## sulvanite-type Cu3NbS4, -1% strain applied along the [001] axis
GGA-PBEsol results
remark: without LO-TO splitting
highest optical phonon frequency at Γ: 432 cm^-1
measured: unstrained Cu3NbS4 (P-43m): highest zone-centre phonon 440 cm⁻¹ (infrared reflectivity)

## rhombohedral Ca10As5ClBr4 in R-3m
PET-OMat-S (machine-learned potential) results
remark: without LO-TO splitting
highest optical phonon frequency at Γ: 233 cm^-1

## CsCl-type MgEr
GGA-PBEsol results
remark: without LO-TO splitting
highest optical phonon frequency at Γ: 207 cm^-1

## hexagonal Ta2NbP3 in P-62c
PET-OMat-S (machine-learned potential) results
remark: without LO-TO splitting
highest optical phonon frequency at Γ: 406 cm^-1

## tetragonal Li4NH in I41/a, +2% (100) biaxial strain
GGA-PBEsol results
remark: without LO-TO splitting
highest optical phonon frequency at Γ: 902 cm^-1
measured: unstrained Li4NH (I41/a): highest zone-centre phonon 775 cm⁻¹ (powder, Raman spectroscopy)

## tetragonal Ni5Ge2Si3 in P4/mmm
GGA-PBEsol results
remark: without LO-TO splitting
highest optical phonon frequency at Γ: 364 cm^-1

## K2PtC2 in P-3m1, +1.5% biaxial strain in the (11-20) plane
PET-OMat-S (machine-learned potential) results
remark: without LO-TO splitting
highest optical phonon frequency at Γ: 1774 cm^-1
measured: unstrained K2PtC2 (P-3m1): highest zone-centre phonon 1840 cm⁻¹ (powder, Raman)

## β-GaSe in P63/mmc, at p = 0.5 GPa
PBE+D3(BJ) results
remark: without LO-TO splitting
highest optical phonon frequency at Γ: 306 cm^-1
measured: GaSe (hexagonal layered (beta), P63/mmc) at ambient pressure: highest zone-centre phonon 306.4 cm⁻¹ (single crystal, Raman scattering)

## hexagonal WMoSe2Te2 in P-6m2, -2.4% (0001) biaxial strain
rev-vdW-DF2 results
remark: without LO-TO splitting
highest optical phonon frequency at Γ: 338 cm^-1

## cubic Na3As in Fm-3m, -1.5% strain applied along the [110] axis
GGA-PBEsol results
remark: without LO-TO splitting
highest optical phonon frequency at Γ: 184 cm^-1

## rhombohedral YGaO3 in R-3c
MACE-MPA-0 (machine-learned potential) results
remark: without LO-TO splitting
highest optical phonon frequency at Γ: 684 cm^-1

## WMoTe4, two-dimensional (2D) nanosheet
GGA-PBEsol results
remark: without LO-TO splitting
highest optical phonon frequency at Γ: 287 cm^-1

## wurtzite CdTe in P63mc, -3% (0001) biaxial strain
GGA-PBE results
remark: without LO-TO splitting
highest optical phonon frequency at Γ: 141 cm^-1
measured: unstrained CdTe (F-43m): highest zone-centre phonon 141 cm⁻¹ (Raman scattering)

## tetragonal PtCu in P4/mmm, at p = 9 GPa
GGA-PBE results
remark: without LO-TO splitting
highest optical phonon frequency at Γ: 249 cm^-1

## orthorhombic Au2Se3 in Fdd2
SevenNet-0 (machine-learned potential) results
remark: doubtful: it relaxed to a cell whose proportions differ from the given one's by over 8%; without LO-TO splitting
highest optical phonon frequency at Γ: 183 cm^-1

## delta′-NbN, -1% (10-10) biaxial strain
PET-OMAD-S (machine-learned potential) results
remark: without LO-TO splitting
highest optical phonon frequency at Γ: 669 cm^-1